DFT results

At the r²SCAN+rVV10 level, BaCu2Te2 [Pnma] shows a cell volume per atom of 25.3 A^3/atom.

According to PBE, La2O2(TeO3) [P-1] has a cell volume per atom of 16.4 A^3/atom.

According to r2SCAN, LiLuTl [P63/mmc] has a cell volume per atom of 22.3 A^3/atom.

According to r2SCAN, Rh9H [I4/mmm] has a cell volume per atom of 12.6 A^3/atom.

At the r²SCAN+rVV10 level, talc (Mg3Si4O10(OH)2) [P-1] shows a cell volume per atom of 10.6 A^3/atom. In the lab, Mg3Si4O10(OH)2 (P-1) shows a volume of 10.12 Å³/atom (diffraction).

According to r2SCAN, KCu2AuF8 [C2/m] has a cell volume per atom of 13.7 A^3/atom.

At the r2SCAN level, TlCoMn2O6 [P-31m] shows a cell volume per atom of 13.8 A^3/atom.

According to r2SCAN, Nb6Zn7 [R-3m] (no spin) has a cell volume per atom of 15.4 A^3/atom.

At the r2SCAN level, ScAlN2 [R-3m] shows a cell volume per atom of 9.8 A^3/atom.

According to r2SCAN, La2NiO3F2 [Cccm] has a cell volume per atom of 13.2 A^3/atom.

At the r2SCAN level, TiNi6B3 [P6_3mc] shows a cell volume per atom of 9.5 A^3/atom.

According to r²SCAN+rVV10, RbSbSe2 [C2/c] has a cell volume per atom of 35.4 A^3/atom.

At the PBE level, NaCo5O8 [F-43m] shows a cell volume per atom of 9.9 A^3/atom.

According to r²SCANh, InAl2P3 [P3m1] has a cell volume per atom of 22.1 A^3/atom.

At the r2SCAN level, Th2CH3 [P-3m1] shows a cell volume per atom of 13.1 A^3/atom.

At the PBE level, alpha-cesium chromium trichloride shows a cell volume per atom of 29.3 A^3/atom. Measurements on CsCrCl3 (P63mc) find a volume of 28.38 Å³/atom (diffraction).

According to r2SCAN, BaSnN2 [I-42d] has a cell volume per atom of 18.5 A^3/atom.

According to r²SCAN+rVV10, NaAg2SI [Amm2] has a cell volume per atom of 23.9 A^3/atom.

At the HSE06 level, Ra2AcTaO6 [Fm-3m] shows a cell volume per atom of 17.4 A^3/atom.

At the r2SCAN level, Zr3RhIr2Sn3 [P-62c] shows a cell volume per atom of 19.1 A^3/atom.

At the r²SCAN+rVV10 level, NaMn(OH)4 [P-1] shows a cell volume per atom of 8.9 A^3/atom.

According to r2SCAN, Sc2ZrAg [P4/mmm] has a cell volume per atom of 21.9 A^3/atom.

According to r2SCAN, Sr2HgCd [P4/mmm] has a cell volume per atom of 32.1 A^3/atom.

According to PBE, SrIrSi3 [I4mm] has a cell volume per atom of 18.5 A^3/atom.